Compound  Space group  System  Method  Remark  Result  experiment
CuLaO2  R-3m  -  GGA-PBEsol  -  ρ_calc 7.398 g cm⁻³; mean nearest-neighbor separation 2.387 Å; cell length a 3.670 Å; cell length c 13.54 Å; average distance from the Cu site to its 6 nearest neighbors 2.374 Å  -
zinc-blende ZnTe  -  -  GGA-PBEsol  -  average volume per atom 27.9 Å3/atom  volume 28.22 Å³/atom (diffraction)
MoPd2Co3Si3  Amm2  -  WC  -  N(E) within ~0.2 eV of EF 0.732 states/eV per atom  -
Al3PAs2  P3m1  -  HSE06@PBE  -  theoretical lowest direct band-gap energy E_dir 2.966 eV  -
IrNiSi4  P4/mmm  -  GGA-PBEsol  -  bulk elastic modulus 181 GPa  -
Ti2GeSiO8  C2/m  -  r²SCAN  -  E_f -2.84 eV per atom  -
PbSe  Fm-3m  on the lattice of PbS  GGA-PBE  -  bulk elastic modulus 72 GPa  unstrained PbSe (Fm-3m): bulk modulus 50 GPa
Li2VSe2  Fmm2  -  GGA-PBEsol  -  longest V bond length in the first coordination shell 2.503 Å  -
Sr2Zr7O16  R-3  -  GGA-PBE  doubtful: it includes the strain energy of another functional's geometry  E_f -3.37 eV per atom  -
BaCo2PAs  I4mm  -  GGA-PBEsol  -  N(E) within ~0.2 eV of EF 0.871 states/eV per atom; spin polarization near EF 21.88 %; highest spin magnetic moment among all atomic sites 0.262 μB  -
ZrCrN2  P-3m1  -  LAK  not the ground state  theoretical energy gap 0.00 eV  -
AuGaO2  P6_3/mmc  -  PET-OMAD-S (machine-learned potential)  -  bulk elastic modulus 167 GPa  -
RbV8O16  P-1  -  PBE+U  -  net magnetization 0.36 μB/atom  -
In5P2As2Sb  Imm2  -  GFN1-xTB (tight binding)  -  lowest q = 0 optical phonon frequency ν_opt (minus sign if imaginary) -25.86 1/cm  -
Cd6S2Se3Te  P3m1  -  LDA  -  average volume per atom 26.9 Å3/atom  -
Ti3IrSi4  Pm  -  GGA-PBEsol  -  N(E) within ~0.2 eV of EF 0.560 states/eV per atom  -
cubic perovskite YAlO3  Pm-3m  -  GGA-PBE  -  bulk elastic modulus 200 GPa  YAlO3 (Pnma): bulk modulus 192 GPa
ordered Hf0.75Zr0.25  Pmm2  at 1 GPa  GGA-PBE  -  N(E) within ~0.2 eV of EF 0.811 states/eV per atom; mean Fermi velocity ⟨vF⟩ 3.313 10⁵ m/s  -
Li2NbBiO6  R3  -  SevenNet-0 (machine-learned potential)  without LO-TO splitting  highest-frequency Γ mode without LO–TO splitting 681 1/cm  -
Al3As2PO12  C2  uniaxially strained by +1.6% along [001]  CHGNet 0.3.0 (machine-learned potential)  -  energy relative to the unstrained structure 0.540 meV atom⁻¹; applied uniaxial stress (σ > 0 for tension) 0.764 GPa  -
HfTa2C3  C2/m  uniaxially strained by -3% along [010]  PET-OMat-S (machine-learned potential)  -  energy relative to the unstrained structure 15.00 meV atom⁻¹; applied uniaxial stress (σ > 0 for tension) -14.09 GPa  -
La3Mn5ZrO14  P321  -  PBE+U  -  theoretical k-mesh bandgap (can be wider than the actual bandgap, values under 0.1 eV given as 0) 0.00 eV  -
fct PtFe  -  -  EAM (force field)  -  average volume per atom 12.8 Å3/atom  volume 13.80 Å³/atom (diffraction)
RuRh4Al5  P4/m  -  PET-OMat-S (machine-learned potential)  -  average volume per atom 13.5 Å3/atom  -
MoNiSi2  P2_1  -  GGA-PBEsol  -  theoretical energy gap 0.00 eV  -
HfNbO4  R-3m  under biaxial strain of -2% in the (0001) plane  PET-OMat-S (machine-learned potential)  -  energy relative to the unstrained structure 10.38 meV atom⁻¹; average in-plane stress (tensile positive) -7.736 GPa  -
Sr2RuNbO6  P4/mmm  -1% uniaxial strain along [110]  GGA-PBE  -  cell length a 4.023 Å; cell length c 7.983 Å; ρ_calc 5.980 g cm⁻³; mean nearest-neighbor separation 2.135 Å; shortest Sr–neighbor distance in the first coordination shell 2.708 Å; longest Sr bond length in the first coordination shell 2.965 Å  -
InAsNi2O6  R3  -  CHGNet 0.3.0 (machine-learned potential)  -  bulk elastic modulus 133 GPa  -
Ni4GeSi3  R3  +1% biaxial strain in the (0001) plane  GGA-PBEsol  -  average volume per atom 11.7 Å3/atom  -
Ti4MoN5  R-3m  -  GGA-PBEsol  -  average volume per atom 9.4 Å3/atom  -
Ca2TiVO6  P4/mmm  at 3 GPa  GGA-PBEsol  doubtful  highest spin magnetic moment among all atomic sites 0.306 μB  -
BaCaTi2O6  P4/mmm  -  LDA  -  average volume per atom 11.7 Å3/atom  -